Calculated properties

Crystal & Symmetry & Theory & Remark & Volume [Å³/atom] & expt. \\
\hline
CaGa₄O₇ (calcium gallium oxide) & C2/c & PBEsol & - & 14 & volume 13.36 Å³/atom (diffraction) \\
Ga₂SbPAs₂ & Imm2 & r2SCAN & - & 25 & - \\
intermetallic FePt₂Mn₆ & C2/m & MACE-MPA-0 (machine-learned potential) & not the ground state & 13 & - \\
SiSe2 & P21/c & PET-OMat-S (machine-learned potential) & - & 28 & SiSe2 (Ibam): volume 28.25 Å³/atom (diffraction) \\
TiMoAs2 & Pmc21 & r2SCAN & - & 17 & - \\
α-AlF3 & R-3c & PET-MAD-S 1.6 (machine-learned potential) & - & 11 & volume 10.92 Å³/atom (diffraction) \\
intermetallic TiCoAl & P6̄2m & r2SCAN & - & 14 & - \\
CsMnVF₆ (cesium manganese vanadium fluoride) & P312 & r2SCAN & - & 19 & - \\